DFT results

Formula	Symmetry	System	Functional	Result	experiment
CoCuGe₂Y	I4̄m2	-	MACE-MPA-0 (machine-learned potential)	atomic volume 16.5 A^3/atom	-
SnAu2SbBi2	Cm	-	BEEF-vdW	formation energy from the elements 0.00 eV/atom	-
CNRb	R3m	-	DFT-LDA	average electron effective mass 0.89 mₑ	-
C₂HfPb₂V₃	P3m1	-	r2SCAN meta-GGA	atomic volume 15.2 A^3/atom	-
F₆GaInNi	P312	-	PET-OMat-S (machine-learned potential)	lowest zone-center optical phonon frequency (negative if imaginary) 56.64 cm⁻¹	-
Lu₃O	P6₃/mcm	(101̄0) plane strained biaxially by -1.6%	HSE06 hybrid DFT	atomic volume 21.7 A^3/atom	-
HfWTi2Si4	Pmm2	-	HISS	K0 172 GPa	-
As₃B₅PSb	R3m	(0001) plane strained biaxially by +1%	r2SCAN meta-GGA	average electron effective mass 0.32 mₑ	-
Si₆Sr	P4/mmm	-	r2SCAN meta-GGA	formation energy from the elements 0.30 eV/atom	-
AgC₂F₆O₆S₂	P1̄	-	SCAN+rVV10	DOS within ~0.4 eV of EF 0.136 states/eV per atom	-
SSiZr	P4/nmm	-	WC	atomic volume 16.6 A^3/atom	volume 16.86 Å³/atom (diffraction)
LaRuSi₂	Cmcm	-	PBEsol+SOC	DOS within ~0.2 eV of EF 0.476 states/eV per atom	-